PET-OMat-S (machine-learned potential) predicts that monoclinic ordered RuGe$_{0.5}$Si$_{0.5}$ (space group P2$_1$) (under biaxial strain of +1.5% in the (001) plane, other dimensions fixed) has a lowest q = 0 optical phonon frequency ν$_{opt}$ (minus sign if imaginary) of 116.3 cm^-1.
As measured, MnPS3 (C2/m) has a band gap of 3.0 eV. DFT (LDA) predicts that monoclinic manganese thiophosphate (MnPS$_3$) (space group C2/m) has a computed bandgap energy of 0.76 eV.